Crystal	Symmetry	System	Method	Remark	Result	observed
Al4PbSi	R3m, no. 160	-	PBE	doubtful: it includes the strain energy of another functional's geometry	formation energy 0.3 eV atom⁻¹	-
GaIn3SSe3	P3m1, no. 156	under uniaxial strain of +2.4% in the [11-20] direction, other dimensions fixed	PBE+D3(BJ)	doubtful: the gap is so narrow that the bands may be inverted	directionally averaged hole effective mass (harmonic mean) 0.095 m₀	-
Li3PS4	I-42m	+1.5% biaxial strain in the (110) plane	PBE+D3(BJ)	doubtful	directionally averaged hole effective mass (harmonic mean) 1.623 m₀	-
MoSe3TaTe	P3m1, no. 156	-	LDA	doubtful: it includes the strain energy of another functional's geometry	formation energy -0.6 eV atom⁻¹	-
O6Sr2TiZr	I4/m, no. 87	uniaxially strained by +0.5% along [001]	r²SCAN	-	static dielectric constant ε0 74	-
beta-GaNi	-	-1% biaxial strain parallel to (110)	SevenNet-0 (machine-learned potential)	-	lowest q = 0 optical phonon frequency ν_opt (minus sign if imaginary) 177.6 cm^-1	-
CO2	P6_222, no. 180	at a pressure of 9 GPa	PBEsol	-	atomic volume 8 Å3/atom	CO2 (Pa-3) at ambient pressure: volume 14.82 Å³/atom (150 K, diffraction)
ordered Cd0.25Zn0.75O	P-43m, no. 215	-	HSE06@PBE	-	calculated direct band gap 1.935 eV	Cd0.25Zn0.75O (alloy, P63mc): band gap 2.46 eV (film, near-band-edge luminescence)
hexagonal Dy2O3	-	-	PBE	-	net magnetization 2.0 μB/atom	-
CrCs2Li3O4	Ibam, no. 72	-	PBE+U	-	formation energy -1.9 eV atom⁻¹	-
FeMnNi	P3m1, no. 156	-	PBEsol	-	basal-plane ρλ 4.293 10⁻¹⁶ Ω m²; (ρλ)_c 14.86 10⁻¹⁶ Ω m²	-
Y2Re4SiGeC2	Amm2	-	PBEsol	-	unit-cell parameter a 7.315 Å; unit-cell parameter b 3.936 Å; c 10.83 Å; theoretical density 11.16 g/cm³; average nearest-neighbor distance ⟨dNN⟩ 2.201 Å; smallest first-neighbour distance of germanium 2.513 Å	-
byströmite (MgO6Sb2)	-	+1.5% biaxial strain parallel to (001)	PBE	doubtful	mean high-frequency relative permittivity 4.372; mean long-wavelength refractive index 2.091	unstrained MgO6Sb2 (bystromite, P42/mnm): refractive index 1.885 (at 589 nm)
AlAs2In2Sb	Imm2, no. 44	-	PBE	-	Voigt–Reuss–Hill shear modulus 26.33 GPa; isotropic Young's modulus in the Voigt–Reuss–Hill (VRH) scheme 66.90 GPa	-
ordered MnTe0.5Se0.5	P3m1, no. 156	ferromagnetic (11-20) planes stacked antiferromagnetically	PBEsol	-	theoretical density 5.127 g/cm³; average nearest-neighbor distance ⟨dNN⟩ 2.526 Å	-
B1 InN	-	-	LDA	-	Voigt–Reuss–Hill shear modulus 109.8 GPa; isotropic Young's modulus in the Voigt–Reuss–Hill (VRH) scheme 276.1 GPa; stiffness matrix element C11 306.5 GPa; stiffness matrix element C12 130.8 GPa; stiffness matrix element C44 127.5 GPa; Poisson's ratio from the Hill-averaged bulk and shear moduli 0.257	-
GaRu2	P6_3/mmc, no. 194	-	LDA	-	calculated band gap 0.0 eV	-
O6Si2Ti	C2, no. 5	-	HSE06	-	calculated band gap 5.9 eV	-
ordered Sn0.5Si0.5O2	P2_1, no. 4	-	PBEsol	-	atomic volume 18 Å3/atom	-
GeSiCSn	P3m1	-	LDA	doubtful: it includes the strain energy of another functional's geometry	formation energy 0.4 eV atom⁻¹	-
V2WMoTe8	P3m1	-0.5% biaxial strain in the (0001) plane	revTPSS	-	calculated band gap 0.0 eV	-
Co3F3O4P	R3, no. 146	-	MACE-MPA-0 (machine-learned potential)	doubtful: it relaxed to a cell whose proportions differ from the given one's by over 8%	stiffness matrix element C44 22.21 GPa; Poisson's ratio from the Hill-averaged bulk and shear moduli 0.227; aggregate compressional wave velocity VP 3.752 km s⁻¹; S-wave velocity of the polycrystalline material 2.231 km s⁻¹; θD from elastic constants 289.6 K	-
ordered In0.8Ga0.2Sb	R3m, no. 160	uniaxially strained by -1% along [11-20]	PET-OMAD-S (machine-learned potential)	-	atomic volume 33 Å3/atom	-
GaI4Na	-	sheet, lattice fixed to that of NaAlI4	PBE	-	ionization potential (IP) 6.0 eV	-
HfO6SrTi2	R32, no. 155	-	SevenNet-0 (machine-learned potential)	-	formation energy -3.0 eV atom⁻¹	-
CCa4I2Se	C2/m, no. 12	-	PBE	-	atomic volume 28 Å3/atom	-
C5NbTa2Ti2	R3m, no. 160	-0.5% biaxial strain parallel to (0001)	PBE	-	atomic volume 11 Å3/atom	-
ordered LiCl0.5Br0.5	P3m1, no. 156	ε_biax = +2% in the (0001) plane, all other strains zero	PBEsol	-	average nearest-neighbor distance ⟨dNN⟩ 2.419 Å; smallest first-neighbour distance of chlorine 2.363 Å; maximum distance from Cl to its first-shell neighbors 2.440 Å	-
Ti3Nb3Al2C4	P-3m1	-	RPBE	-	density of states N(E) averaged over approximately EF ± 0.4 eV 0.319 states/eV per atom	-
BGa2InN4	Cm, no. 8	at a pressure of 5 GPa	PBEsol	-	effective mass of electrons 0.21 m₀	-
BiPb2NbO6	Pmm2	-	LDA	doubtful	directionally averaged hole effective mass (harmonic mean) 1.560 m₀	-
CoCu3	Pmmm, no. 47	+2% biaxial strain parallel to (001)	PBEsol	-	net magnetization 0.4 μB/atom	-